First-principles data

Q: What does PET-OMat-S (machine-learned potential) give for CuAl2-type Ta₂Ni?
A: The volume is 15.6 Å³/atom.
Measurements on it find a volume of 15.69 Å³/atom (diffraction).

Task: estimate the DFT (r2SCAN) result for TaTiIr₁₀ (Pmma) (2 + 2 superlattice).
Answer: volume 14.5 Å³/atom

Task: estimate the DFT-PBEsol result for ScRuGa (Imma).
Answer: volume 16.1 Å³/atom

Task: estimate the mBEEF result for ordered Zn₀.₅Cd₀.₅Se (R3m) (1 + 1 superlattice).
Answer: volume 26.3 Å³/atom

Task: estimate the WC result for Ag₂CuNi (Cmmm) (1 + 1 superlattice).
Answer: volume 13.9 Å³/atom

Task: estimate the DFT-PBEsol result for Hf₂Sc₂IrNi₂Zn (R3m) (4 + 4 superlattice).
Answer: volume 16.3 Å³/atom

Q: What does hybrid DFT (HSE06) give for ordered Zr₂Si₀.₅Ge₀.₅ (P4/mbm) (2 + 2 superlattice)?
A: The volume is 19.6 Å³/atom.

Q: What does DFT (r2SCAN) give for MnCr (P4/mmm) (3 + 3 superlattice) (remark: doubtful)?
A: The volume is 13.9 Å³/atom.

Task: estimate the SevenNet-l3i5 (machine-learned potential) result for Zn₂VS₄ (I4̄).
Answer: volume 21.5 Å³/atom

Task: estimate the DFT-PBEsol result for Ce2Co2SiGeH2 (P4mm) (1 + 1 superlattice).
Answer: volume 14.0 Å³/atom

Task: estimate the r²SCAN+rVV10 result for Hf2CoSb (P21/m).
Answer: volume 19.0 Å³/atom

Q: What does DFT (r2SCAN) give for HfSnTe₄ (P3m1) (1 + 1 superlattice)?
A: The volume is 34.0 Å³/atom.

Q: What does DFT-PBEsol give for BaSrTi₂O₆ (Pmm2) (1 + 1 superlattice)?
A: The volume is 12.2 Å³/atom.

Task: estimate the DFT (r2SCAN) result for B1 InP.
Answer: volume 20.8 Å³/atom
When InP (F-43m) is measured, the volume is 25.41 Å³/atom (diffraction).

Task: estimate the DFT (r2SCAN) result for LuSe2 (P4/nmm).
Answer: volume 21.9 Å³/atom

Task: estimate the SevenNet-l3i5 (machine-learned potential) result for FeIr₄ZnGa₂ (P4/mmm) (remark: doubtful: it relaxed to a cell whose proportions differ from the given one's by over 8%).
Answer: volume 14.0 Å³/atom

Q: What does WC give for Sr₄RhAu (P4/mmm) (1 + 1 superlattice)?
A: The volume is 32.2 Å³/atom.

Task: estimate the r²SCAN+D3(BJ) result for CsKCAs₂ (C2/m) (2 + 2 superlattice).
Answer: volume 35.5 Å³/atom

Q: What does DFT-PBEsol give for MoNi₃ (P6₃/mmc)?
A: The volume is 11.5 Å³/atom.
In the lab, MoNi3 (Pmmn) shows a volume of 11.90 Å³/atom (diffraction).

Q: What does DFT-PBEsol give for B2SbP (Pmc21)?
A: The volume is 14.4 Å³/atom.

Q: What does HSE12s give for AgAuIn₄ (P6̄m2) (1 + 1 superlattice)?
A: The volume is 22.9 Å³/atom.

Q: What does SevenNet-l3i5 (machine-learned potential) give for BaSrRuNbO₆ (F4̄3m) (1 + 1 superlattice)?
A: The volume is 13.5 Å³/atom.

Q: What does DFT-PBEsol give for Nb6TeS (P-3) (3 + 3 superlattice)?
A: The volume is 16.8 Å³/atom.

Q: What does DFT (r2SCAN) give for ordered Sc₃Hf₀.₅Zr₀.₅ (P1̄) (2 + 2 superlattice)?
A: The volume is 24.3 Å³/atom.